tetragonal Ba₄PbP (P4/mmm)
functional: HSE06
volume per atom: 43.7 Å^3/atom

trigonal CuPdAu₂Ni₂Sn₄ (P3m1), 1 + 1 superlattice
functional: PET-OMat-S (machine-learned potential)
volume per atom: 18.5 Å^3/atom

monoclinic Pt₂Cu₃Au₃ (P2/m), 1 + 1 superlattice
functional: LDA
density of electronic states g(E) within roughly 0.4 eV on either side of the Fermi level: 0.374 states/eV per atom

orthorhombic ordered Si₀.₅Ge₀.₅O₂ (P222₁), 2 + 2 superlattice
functional: r2SCAN
volume per atom: 15.3 Å^3/atom

rhombohedral KGdSe₂ (R3̄m)
functional: PBEsol
directionally averaged hole effective mass (harmonic mean): 0.380 m_e
largest local magnetic moment (spin contribution): 6.775 μB

tetragonal Ir₂Co₃ (I4/mmm)
functional: r2SCAN
remark: doubtful: it includes the strain energy of another functional's geometry
ΔH_f: 0.09 eV/atom

h-TiAl₂
functional: HSE06
volume per atom: 15.7 Å^3/atom
measured: volume 16.09 Å³/atom (diffraction)

CdSiP₂ chalcopyrite
functional: HSE06
effective mass of electrons: 0.33 m_e

hexagonal LaCeCu₂Si₂ (P6̄m2), 2 + 2 superlattice
functional: r2SCAN
net spin moment: 0.15 μB per atom

trigonal Cs₂MoI₃Br₃ (P3m1), 1 + 1 superlattice
functional: MS-PBEl
density of electronic states g(E) within roughly 0.4 eV on either side of the Fermi level: 0.399 states/eV per atom
degree of spin polarisation around E_F: 85.26 %
largest local magnetic moment (spin contribution): 1.811 μB

YbPtPb2 (P4/mmm)
functional: MACE-MPA-0 (machine-learned potential)
C44: 13.88 GPa
maximum phonon frequency at Γ (simulation cell): 107.1 cm⁻¹
Poisson's ratio (Voigt–Reuss–Hill average): 0.380
longitudinal sound velocity v_l (polycrystalline): 2.369 km s⁻¹
v_t (polycrystal): 1.044 km s⁻¹
elastic Debye temperature θ_D: 120.8 K

tetragonal Co₆NiPt (P4/mmm), 2 + 2 superlattice
functional: r2SCAN
volume per atom: 11.5 Å^3/atom

orthorhombic LaAuInGa₂ (Imm2)
functional: SCAN+rVV10
remark: doubtful: it includes the strain energy of another functional's geometry
ΔH_f: -0.78 eV/atom

cubic Sr₂GaNbO₆ (Fm3̄m)
functional: HSE06
volumetric mass density: 5.879 g/cc
⟨d_NN⟩: 2.131 Å
length of lattice vector a: 7.885 Å
mean Sr–neighbor distance (12 nearest neighbors): 2.788 Å

rhombohedral Nb₃TaTiMo₂ (R3̄m), 2 + 2 superlattice
functional: PET-OMat-S (machine-learned potential)
volume per atom: 17.3 Å^3/atom

monoclinic SrCaAgMg (Pm), 1 + 1 superlattice
functional: PET-MAD-S 1.6 (machine-learned potential)
volume per atom: 32.6 Å^3/atom

monoclinic Sr₂CaIn₂Sb₄ (C2/m)
functional: MACE-MPA-0 (machine-learned potential)
elastic Debye temperature θ_D: 153.0 K

monoclinic TaNbAsP (Cm), 1 + 1 superlattice
functional: AM05
ΔH_f: -0.86 eV/atom

monoclinic La₂FeIrPd₂Sb₄ (P2₁/m), 2 + 2 superlattice
functional: PBEsol
remark: doubtful: the k-mesh, or the interpolation on it, may be too coarse
density of electronic states g(E) within roughly 0.4 eV on either side of the Fermi level: 0.591 states/eV per atom

AlB2-type NbB₂
functional: PET-OMAD-S (machine-learned potential)
C44: 219.6 GPa
Poisson's ratio (Voigt–Reuss–Hill average): 0.207
longitudinal sound velocity v_l (polycrystalline): 8.462 km s⁻¹
v_t (polycrystal): 5.145 km s⁻¹
elastic Debye temperature θ_D: 810.3 K
measured: Debye temperature 720 K (300 K)

trigonal Ba₂Sr₂Pt₂AuZn (P3m1), 4 + 4 superlattice
functional: r2SCAN
ΔH_f: -0.64 eV/atom

NbNi2 (Immm)
functional: r2SCAN
reflectance at 589 nm: 56.83 %
n(589 nm): 4.492
589 nm extinction coefficient: 3.385
n(193 nm): 0.915
193 nm extinction coefficient: 2.406

monoclinic Zn₂InGaP₂O₂ (Pm), 1 + 1 superlattice
functional: r2SCAN
reflectance at 589 nm: 25.62 %
n(589 nm): 2.956
589 nm extinction coefficient: 0.496
n(193 nm): 2.064
193 nm extinction coefficient: 2.112

orthorhombic Pd₂AlSn (Pmc2₁), 1 + 1 superlattice
functional: PBEsol
density of electronic states g(E) within roughly 0.4 eV on either side of the Fermi level: 0.278 states/eV per atom
maximum phonon frequency at Γ (simulation cell): 325.2 cm⁻¹